formula  symmetry  method  result  expt.
L10 FePt  P4/mmm  r²SCAN+rVV10  spin moment of Fe 3.27 μB; spin moment of Pt 0.40 μB  ordered moment = 2.8 μB (for Fe, by neutron diffraction, on a bulk sample)
AlB2-type CrB2  -  AM05  formation energy -0.40 eV/atom  formation enthalpy = -119.4 kJ/mol (298 K, solute-solvent drop calorimetry)
Ca4GdO(BO3)3  Cm  optB86b-vdW  formation energy -3.16 eV/atom  -
B11 TiAg  P4/nmm  DFT-PBE  formation energy -0.07 eV/atom  formation enthalpy = -0.01658 eV/atom (powder, direct synthesis calorimetry)